First-principles data

Formula	Space group	Case	Method	Atomic volume [Å³/atom]	lab value
NaCuFe2S4	No. 8	-	r2SCAN+rVV10	21.3	-
GeS2	C2/m	-	GGA-PBE	24.9	GeS2 (I-42d): volume = 22.88 Å³/atom (diffraction)
Ti2RePd	Fm-3m	-	GGA-PBE	15.4	-
low-temperature 2H-BaMnO3	-	-	r2SCAN+U	13.8	volume = 13.46 Å³/atom (diffraction)
Sc2Ir5Ga3	No. 166	NM calculation	GGA-PBE	15.1	-
LaTiO2N	Ima2	no spin	GGA-PBE	12.5	-
Ni3Al6Si	No. 42	-	r²SCAN	14.1	-
Bi2ZnTiO6	R3	-	HSE	12.9	-
HeAlF3	No. 221	-	r2SCAN+rVV10	9.4	-
Na5Fe3O8	No. 10	-	r2SCAN+U	10.7	-
NaBiF4	No. 59	-	HSE	15.3	-
CaRhSi3	No. 65	-	r²SCAN	18.1	-